{"formula": "SnGe2SiO8", "sg": "P3", "case": "at 15 GPa", "xc": "PBE", "volume [Å³ per atom]": 15}
{"formula": "MgLi", "sg": "R-3m", "xc": "PBE", "volume [Å³ per atom]": 21}
{"formula": "WMo6", "sg": "Fmmm", "case": "-3% biaxial strain in the (010) plane", "xc": "LAK", "volume [Å³ per atom]": 16}
{"formula": "ScGa2AlO6", "sg": "Cm", "case": "at 3 GPa", "xc": "PBE", "volume [Å³ per atom]": 10}
{"formula": "MgCaO2", "sg": "R-3m", "case": "+1% biaxial strain in the (11-20) plane", "xc": "rigid-ion Morse (force field)", "volume [Å³ per atom]": 12}
{"formula": "rock-salt SnTe", "sg": "Fm-3m", "xc": "optB88-vdW", "volume [Å³ per atom]": 34, "observed": "volume 31.11 Å³/atom (diffraction)"}
{"formula": "WMoS4", "sg": "Pm", "case": "+0.75% biaxial strain in the (001) plane", "xc": "PBE+D3(BJ)", "volume [Å³ per atom]": 17}
{"formula": "La4PbSb2", "sg": "I-42d", "case": "+1.6% biaxial strain in the (001) plane", "xc": "PBE", "volume [Å³ per atom]": 34}